First-principles data

1. WNb2 in P-3m1, neutral H interstitial, under +1% of biaxial strain in the (0001) plane ({111} on the underlying cubic axes), 27-atom cell, W-rich: r2SCAN (remark: doubtful: it includes the strain energy of another functional's geometry) E_f -0.3 eV
2. 2H-tungsten ditelluride in P6_3/mmc, no. 194, 2D sheet, 2 monolayers: rev-vdW-DF2 cleavage energy 0.4 J/m^2
3. manganese aluminum boride MAB phase in Cmmm, no. 65, Co_Mn, 1-in-10 replacement: r2SCAN (remark: doubtful) D(E) averaged from about 0.4 eV below to about 0.4 eV above EF 0.366 states/eV per atom, spin polarization around the Fermi energy 24.21 %, total spin magnetic moment of the cell 4.596 μ_B, highest spin magnetic moment among all atomic sites 1.355 μ_B
4. orthorhombic strontium hafnate in Pnma, no. 62: HSE06 calculated electronic band gap 5.8 eV; vs experimental value: SrHfO3 (Pnma): band gap = 6.1 eV (film, spectroscopic ellipsometry)
5. AgIn in C2/m, (100) surface, 7.2 Å film: PBE specific surface energy 0.5 J/m^2
6. hexagonal ZrN (zirconium nitride) in P6_3/mmc, no. 194: r2SCAN (remark: doubtful: it includes the strain energy of another functional's geometry) ΔEf -1.9 eV per atom; vs experimental value: ZrN (Fm-3m): formation enthalpy = -87 kcal/mol (298 K)
7. cubic Au (gold) in Im-3m, no. 229, (111)-oriented surface, film thickness 13.1 Å: WC (remark: doubtful: it includes the strain energy of another functional's geometry) specific surface energy 1.2 J/m^2; vs experimental value: Au (fcc, Fm-3m): mean surface energy = 1.4 J/m²
8. wurtzite gallium arsenide (10-10) surface in P6_3mc, no. 186, film thickness 13.9 Å: HSE06@PBE calculated electronic band gap 1.5 eV; vs experimental value: bulk GaAs (F-43m): band gap = 1.42 eV (300 K, bulk)
9. In3Ga2P5 in Imm2: PET-MAD-S 1.6 (machine-learned potential) ΔEf -0.4 eV per atom
10. Pd (palladium), (001)-oriented surface, film thickness 5.9 Å: PBEsol WF 5.3 eV; vs experimental value: Pd (Fm-3m): work function = 5.22 eV (polycrystal, photoelectric effect)
11. monoclinic MgCdZn2Te4 in Cm, no. 8: PBEsol harmonic mean of the directional hole effective masses 0.229 m0, polycrystalline shear modulus in the Voigt-Reuss-Hill approximation 17.19 GPa, modulus of elasticity (Hill average) 45.63 GPa, Poisson's ratio νH in the Hill approximation 0.328, polycrystalline longitudinal elastic wave velocity vl 3.572 km s⁻¹
12. chalcopyrite CaGeN2, B_Ge, 1-in-8 replacement: PBE+D3(BJ) calculated largest gap near EF 2.902 eV, calculated E_LUMO − E_HOMO 0.000 eV
13. cubic Y3TlZnP4 in P-43m, no. 215, Pb_Tl, 1-in-4 replacement: PBE cell parameter a 6.465 angstrom, mean dopant–neighbour distance over the 4 closest atoms 2.988 angstrom, relative variation of the volume per atom -1.038 %
14. WMoSi4 in P-1: SCAN D(E) averaged from about 0.4 eV below to about 0.4 eV above EF 0.093 states/eV per atom
15. tetragonal Cd2MgZnTe4 in P-42m, no. 111: PET-OMAD-S+D3(BJ) (machine-learned potential) volume 31 Å³ per atom
16. rhombohedral NiClI in R3m, no. 160, 2D sheet, 1L: rev-vdW-DF2 (remark: doubtful) CBM depth below vacuum 6.1 eV